{"formula": "LaNbN2Cl2", "sg": "R3m", "case": "2D form, 1 layer", "xc": "optB88-vdW", "calculated Eg^dir [eV]": 1.821}
{"formula": "germanium(II) oxide", "sg": "P4/nmm", "case": "2D form, 3 layers", "xc": "DFT (LDA)", "calculated Eg^dir [eV]": 1.248}
{"formula": "ordered SnS0.5Se0.5(11-20) surface", "sg": "R-3m", "case": "8.4 Å film", "xc": "DFT (r2SCAN)", "calculated Eg^dir [eV]": 1.231}
{"formula": "InAlS3(11-20) surface", "sg": "R3c", "case": "9.4 Å film", "xc": "PBE0@PBE", "calculated Eg^dir [eV]": 3.112}
{"formula": "Ag2GeS3(100) surface", "sg": "Cmc21", "case": "5.8 Å film", "xc": "PBEsol+D3(BJ)", "calculated Eg^dir [eV]": 1.639, "experiment": "bulk Ag2GeS3 (Cmc21): smallest direct gap 2.13 eV (powder, UV-vis diffuse reflectance)"}
{"formula": "corundum-type gallia(0001) surface", "case": "9.0 Å film", "xc": "SCAN", "calculated Eg^dir [eV]": 3.452, "experiment": "bulk Ga2O3 (α (corundum), R-3c): smallest direct gap 5.3 eV"}
{"formula": "AlSb", "sg": "F-43m", "case": "(110) surface, 4.4 Å film", "xc": "HSE06@PBE", "calculated Eg^dir [eV]": 2.193, "experiment": "bulk AlSb (zincblende, F-43m): smallest direct gap 2.22 eV"}
{"formula": "beta-gallium(II) telluride", "case": "2D form, 2 layers", "xc": "DFT (LDA)", "calculated Eg^dir [eV]": 1.402, "experiment": "GaTe (P63/mmc): smallest direct gap 1.45 eV (film, optical transmission)"}
{"formula": "ordered Hf0.5Zr0.5Se2", "sg": "C2/m", "xc": "GLLB-SC", "calculated Eg^dir [eV]": 0.719}
{"formula": "AlPO4", "sg": "I-4", "case": "(100) surface, 7.6 Å film", "xc": "HSE06@PBE", "calculated Eg^dir [eV]": 5.598}
{"formula": "ordered LiZnP0.5As0.5(11-20) surface", "sg": "R3m", "case": "4.1 Å film", "xc": "hybrid DFT (HSE06)", "calculated Eg^dir [eV]": 2.268}
{"formula": "ordered Zr0.5Ti0.5O2", "sg": "I-4m2", "xc": "HSEsol", "calculated Eg^dir [eV]": 3.872, "experiment": "Zr0.5Ti0.5O2 (alloy, Pbcn): band gap 3.65 eV (diffuse reflectance at room temperature)"}
{"formula": "ordered Sn0.5Si0.5O2(100) surface", "sg": "Pmn21", "case": "7.4 Å film", "xc": "PBE+D3(BJ)", "calculated Eg^dir [eV]": 0.451}
{"formula": "BeHgZnTe3(010) surface", "sg": "Cm", "case": "6.4 Å film", "xc": "DFT-PBEsol", "calculated Eg^dir [eV]": 1.514}
{"formula": "ordered Ta0.5Nb0.5As0.5P0.5(010) surface", "sg": "Imm2", "case": "3.4 Å film", "xc": "DFT-PBEsol", "remark": "doubtful: the gap is so narrow that the bands may be crossed or inverted", "calculated Eg^dir [eV]": 0.099}
{"formula": "thorium oxide selenide(100) surface", "sg": "P4/nmm", "case": "6.0 Å film", "xc": "DFT-PBEsol", "calculated Eg^dir [eV]": 1.879, "experiment": "bulk ThOSe (P4/nmm): band gap 1.65 eV (single crystal, single-crystal optical absorption)"}
{"formula": "TiSnO4", "sg": "Cmmm", "xc": "hybrid DFT (HSE06)", "calculated Eg^dir [eV]": 3.327}
{"formula": "ε-gallium(II) selenide", "case": "2D form, 4 layers", "xc": "HSE06@PBE", "calculated Eg^dir [eV]": 1.818, "experiment": "bulk GaSe (2H epsilon layered hexagonal, P-6m2): smallest direct gap 2.02 eV (300 K, optical absorption)"}
{"formula": "cadmium(II) chloride", "sg": "R-3m", "case": "2D form, 1 layer", "xc": "DFT (LDA)", "calculated Eg^dir [eV]": 3.681, "experiment": "bulk CdCl2 (R-3m): band gap 6.4 eV (single crystal, near-normal-incidence reflectance)"}
{"formula": "Ge3Si6C(010) surface", "sg": "Cm", "case": "7.5 Å film", "xc": "DFT-PBE", "calculated Eg^dir [eV]": 0.281}
{"formula": "CsAlBr4", "sg": "Pnma", "xc": "WC", "calculated Eg^dir [eV]": 4.183}
{"formula": "MoSeTe", "sg": "Cm", "case": "2D form, 1 layer", "xc": "DFT (LDA)", "calculated Eg^dir [eV]": 1.315}
{"formula": "α-quartz SiO2", "sg": "P3121", "case": "(0001) surface, 5.5 Å film", "xc": "PBE0@PBE", "calculated Eg^dir [eV]": 6.289, "experiment": "bulk SiO2 (P42/mnm): optical gap 8.75 eV (single crystal, 290 K, optical absorption threshold)"}
{"formula": "Ge2SiN4", "sg": "P21/m", "case": "(010) surface, 4.5 Å film", "xc": "vdW-DF-C09", "calculated Eg^dir [eV]": 0.562}
{"formula": "ordered Ge0.5Si0.5O2(100) surface", "sg": "Pmn21", "case": "7.0 Å film", "xc": "HSE06@PBE", "calculated Eg^dir [eV]": 2.831}
{"formula": "K2PtC2(11-20) surface", "sg": "P-3m1", "case": "10.4 Å film", "xc": "HSE06@PBE", "calculated Eg^dir [eV]": 1.450}
{"formula": "aluminium nitride(110) surface", "sg": "F-43m", "case": "9.3 Å film", "xc": "HSE06@PBE", "calculated Eg^dir [eV]": 4.212, "experiment": "AlN (F-43m): smallest direct gap 5.93 eV (film, spectroscopic ellipsometry)"}
{"formula": "CdBrI", "sg": "P3m1", "case": "2D form, 1 layer", "xc": "HSE06@PBE", "calculated Eg^dir [eV]": 3.445}
{"formula": "ordered In0.5Ga0.5Se", "sg": "P63mc", "case": "2D form, 3 layers", "xc": "HSE06@PBE", "calculated Eg^dir [eV]": 1.477}
{"formula": "monoclinic germanium monophosphide", "case": "2D form, 2 layers", "xc": "PBE0@PBE", "calculated Eg^dir [eV]": 2.531, "experiment": "bulk GeP (C2/m): band gap 0.9 eV"}
{"formula": "YScInN3", "sg": "I4mm", "case": "(110) surface, 9.5 Å film", "xc": "DFT-PBE", "calculated Eg^dir [eV]": 0.743}
{"formula": "ordered Ga0.5Al0.5Sb(11-20) surface", "sg": "R3m", "case": "4.3 Å film", "xc": "DFT (LDA)", "calculated Eg^dir [eV]": 1.323}